Simulation summary

Task: estimate the MACE-MPA-0 (machine-learned potential) result for Sn2PbO4 (P42/mbc, tetragonal).
Answer: Hill-averaged shear modulus GH 13.49 GPa, modulus of elasticity (Hill average) 36.53 GPa, elastic stiffness coefficient c11 45.00 GPa, elastic stiffness coefficient c12 39.48 GPa, elastic stiffness coefficient c13 30.57 GPa and elastic stiffness coefficient c33 95.91 GPa

Q: What does DFT-r2SCAN give for the (100) surface of PtCu (C2/m) (6.6 Å film)?
A: The average nearest-neighbour interatomic distance is 2.549 angstrom, the slab thickness d between the centres of the outermost atoms is 5.148 angstrom and the minimum atomic pair distance r_min is 2.509 angstrom.

Q: What does PET-OMat-S (machine-learned potential) give for Ag2CuSn (Pmn21, orthorhombic)?
A: The Hill-averaged shear modulus GH is 18.75 GPa and the modulus of elasticity (Hill average) is 52.22 GPa.

Task: estimate the PBE+D3(BJ) result for an atomically thin sheet of Ga2TeSe (R3m, rhombohedral) (2L) (remark: doubtful).
Answer: ionization potential 5.43 eV

Task: estimate the MACE-MPA-0 (machine-learned potential) result for HfZrTa2Nb2N6 (Cm).
Answer: bulk modulus B0 317 GPa

Task: estimate the BLYP result for PtNiCu2(010) (Cm, monoclinic) (d_slab = 7.9 Å).
Answer: density of states N(E) averaged over approximately EF ± 0.2 eV 0.910 states/eV per atom and largest atomic spin magnetic moment 0.634 Bohr magnetons

Q: What does RPBE give for the (110) surface of MoSi2-type Ti2Zn (I4/mmm) (8.5 Å film) (remark: doubtful: it includes the strain energy of another functional's geometry)?
A: The surface energy γ is 2.02 J/m².

Q: What does PET-OMat-S (machine-learned potential) give for BaHfCCl (R3m, rhombohedral)?
A: The lowest Γ-point phonon frequency excluding acoustic modes (imaginary reported as negative) is 83.88 cm^-1.

Task: estimate the r2SCAN+D3(BJ) result for Al substituting for Zn in MgZnO2 (P-4m2, tetragonal) (substituted fraction x = 1/8) (remark: doubtful).
Answer: substitutional energy -2.32 eV

Q: What does PBE+D3(BJ) give for an atomically thin sheet of TiSnS4 (C2/m, monoclinic) (number of layers: 1)?
A: The formation energy per atom is -0.80 eV atom⁻¹.

Task: estimate the DFT (LDA) result for a neutral C vacancy (site 2 of 3) in TiHf3C3N (R3m, rhombohedral) (vs. pure elements, 32 atoms/cell) (remark: doubtful: it includes the strain energy of another functional's geometry).
Answer: E_form 1.65 eV

Q: What does DFT-PBEsol give for MgHf2N3I (P4/mmm, tetragonal) (remark: doubtful)?
A: The density of states N(E) averaged over approximately EF ± 0.4 eV is 0.211 states/eV per atom.

Task: estimate the DFT-PBEsol result for YCuTe2 (P3m1).
Answer: cell volume per atom 27.0 Å³ per atom

Q: What does DFT-PBEsol give for alpha-WO3(100) (P4/ncc, tetragonal) (d_slab = 10.5 Å)?
A: The ionization potential is 8.62 eV.

Q: What does PET-OMat-S+D3(BJ) (machine-learned potential) give for a neutral Te vacancy (6-fold site) in a sheet of Sb2Te3 (45-atom supercell at -2% equibiaxial in-plane strain, antimony-rich environment)?
A: The E_form is 1.77 eV.

Task: estimate the DFT (LDA) result for CdZnO2(010) (Cm, monoclinic) (d_slab = 8.5 Å).
Answer: EA 5.25 eV

Task: estimate the r2SCAN+D3(BJ) result for an atomically thin sheet of Sn3S2Se4 (R3, rhombohedral) (number of layers: 1).
Answer: calculated energy band gap 1.29 eV

Q: What does PET-MAD-S 1.6 (machine-learned potential) give for InGaAl2Sb4 (Cm, monoclinic)?
A: The bulk modulus B0 is 48 GPa.

Q: What does HSE06@PBE give for the (0001) surface of beta-Ge3N4 (P63/m) (7.7 Å film)?
A: The calculated energy band gap is 1.95 eV.

Q: What does HSE06@PBE give for the (110) surface of zinc-blende GaP (F-43m) (9.6 Å film)?
A: The calculated energy band gap is 1.58 eV.
Experimentally, bulk GaP (F-43m) has a band gap of 2.26 eV (300 K).

Q: What does PBE+D3 give for Bi4Se2S3Te (Cm, monoclinic)?
A: The formation energy per atom is -0.35 eV atom⁻¹.

Task: estimate the optB86b-vdW result for W4SeTe7 (Pm, monoclinic) (remark: doubtful: it includes the strain energy of another functional's geometry).
Answer: formation energy per atom -0.10 eV atom⁻¹

Task: estimate the r2SCAN+D3(BJ) result for MgCd3O4(010) (Amm2, orthorhombic) (d_slab = 8.7 Å) (remark: doubtful: the cells may differ in a second way, such as a distortion that only some of them made, so their differences needn't come from the stated change).
Answer: ionization potential 5.40 eV

Q: What does PBE+D3(BJ) give for a sheet of WReSe4 (Cm) (1 layer)?
A: The density of states N(E) averaged over approximately EF ± 0.2 eV is 0.371 states/eV per atom.

Q: What does DFT-PBE give for a neutral Si vacancy (site 4 of 5) in SiGe (P1, triclinic) (30-atom cell, Si-rich growth conditions)?
A: The E_form is 2.64 eV.

Q: What does DFT-PBE give for Lu (P63/mmc)?
A: The lattice parameter a is 3.507 angstrom, the lattice constant c is 5.473 angstrom, the theoretical density is 9.970 g cm⁻³, the average nearest-neighbour interatomic distance is 3.404 angstrom and the minimum atomic pair distance r_min is 3.404 angstrom.
In the lab, it shows a = 3.51, c = 5.56 Å (hexagonal) and a density of 9842 kg/m³ (hexagonal).

Q: What does GFN1-xTB (tight binding) give for a neutral H interstitial defect in GeSi3 (P1, triclinic) (supercell of 24 atoms)?
A: The calculated widest band gap in the vicinity of the Fermi level is 0.314 eV and the calculated electronic gap between occupied and empty levels is 0.000 eV.

Q: What does DFT-PBEsol give for a neutral W-on-Mo antisite defect in WMoSi4 (Cmmm, orthorhombic) (vs. pure elements, 36 atoms/cell)?
A: The E_form is 0.48 eV.

Task: estimate the DFT (LDA) result for an atomically thin sheet of NbMoS4 (C2/m, monoclinic) (2L).
Answer: density of states N(E) averaged over approximately EF ± 0.2 eV 0.500 states/eV per atom

Q: What does optB88-vdW give for Zr2TiSnN4Cl4 (Fmm2, orthorhombic)?
A: The calculated widest band gap in the vicinity of the Fermi level is 1.260 eV and the calculated electronic gap between occupied and empty levels is 1.260 eV.

Task: estimate the DFT-r2SCAN result for a neutral C vacancy in Hf2ZrCN2 (Imm2, orthorhombic) (vs. pure elements, 30 atoms/cell).
Answer: E_form 2.40 eV

Q: What does DFT-PBE give for CdZnSe2 (P3m1, trigonal) (remark: doubtful: it includes the strain energy of another functional's geometry)?
A: The formation energy per atom is -0.55 eV atom⁻¹.